Computed values

At the r2SCAN+rVV10 level, ZrRbCl5 (space group C2/c) shows a volume of 28.9 Å³ per atom. At the DFT (r2SCAN) level, PdAgZn2 (space group P2/m) shows a volume of 14.7 Å³ per atom. At the DFT (r2SCAN) level, Be2AgTlF6 (space group C2/c) shows a volume of 14.1 Å³ per atom. At the DFT (r2SCAN) level, CoY3Ca (space group Pm-3m) shows a volume of 30.8 Å³ per atom. According to DFT (r2SCAN), AuAgPt (space group P3m1) has a volume of 16.5 Å³ per atom. According to DFT (r2SCAN), Ni5ZnAl2 (space group Cmmm) has a volume of 11.3 Å³ per atom. According to DFT (r2SCAN), Co2BaSi2 (space group I4/mmm) has a volume of 18.7 Å³ per atom. At the DFT (r2SCAN) level, SnGa2Ni5 (space group I4/mmm) shows a volume of 12.3 Å³ per atom. At the DFT (r2SCAN) level, Rh7Pt2 (space group P-31m) shows a volume of 14.1 Å³ per atom. According to DFT (r2SCAN), NiSi (space group C2/m) has a volume of 12.0 Å³ per atom. As measured, NiSi (Pnma) has a volume of 12.09 Å³/atom (diffraction). According to DFT (r2SCAN), Tl2RhS3 (space group P21/m) has a volume of 22.0 Å³ per atom. According to DFT (r2SCAN), InSr2Ba (space group P4mm) has a volume of 47.5 Å³ per atom. According to DFT (r2SCAN), Ga3TlK2F12 (space group R-3m) has a volume of 15.3 Å³ per atom. At the DFT (r2SCAN) level, Sn2Hf3ScC2 (space group P3m1) shows a volume of 17.5 Å³ per atom. At the r2SCAN+rVV10 level, NpK3Cl6 (space group R-3) shows a volume of 33.6 Å³ per atom. At the r2SCAN+U+rVV10 level, InMnKI4 (space group P2_1/m) shows a volume of 40.1 Å³ per atom. At the r2SCAN+rVV10 level, OsTb4Cl4 (space group C2/c) shows a volume of 26.0 Å³ per atom. At the DFT (r2SCAN) level, SnGaMg14 (space group Amm2) shows a volume of 22.1 Å³ per atom. At the DFT (r2SCAN) level, UTh2Ba3N6 (space group C2/m) shows a volume of 19.0 Å³ per atom. According to DFT (r2SCAN), W5V6Ge (space group Immm) has a volume of 14.3 Å³ per atom. At the DFT (r2SCAN) level, ScMn2Sn2 (space group I4/mmm) shows a volume of 21.3 Å³ per atom. At the r2SCAN+rVV10 level, Al2InCsBr8 (space group R-3) shows a volume of 34.8 Å³ per atom. According to DFT (r2SCAN), ScAgCaSe3 (space group Cmcm) has a volume of 23.0 Å³ per atom. At the DFT (r2SCAN) level, AlRbH2 (space group Pnma) shows a volume of 21.0 Å³ per atom. At the DFT (r2SCAN) level, TaCs3F8 (space group P6_3mc) shows a volume of 20.1 Å³ per atom. According to DFT (r2SCAN), Zr5Co4Ru (space group P4/mmm) has a volume of 16.7 Å³ per atom. According to DFT (r2SCAN), Ti2Co3Ga2 (space group R-3m) has a volume of 13.4 Å³ per atom. At the DFT (r2SCAN) level, Ir2TiMg (space group P4/mmm) shows a volume of 14.8 Å³ per atom. According to DFT (r2SCAN), SrCuN (space group Pnma) has a volume of 17.8 Å³ per atom. When it is measured, the volume is 17.92 Å³/atom (diffraction). At the DFT (r2SCAN) level, Pt2CaSi (space group P6_222) shows a volume of 19.3 Å³ per atom. According to DFT (r2SCAN), SnAu7Ba2 (space group P-4m2) has a volume of 24.8 Å³ per atom. At the DFT (r2SCAN) level, Mg3CuK4F12 (space group Im-3m) shows a volume of 12.8 Å³ per atom.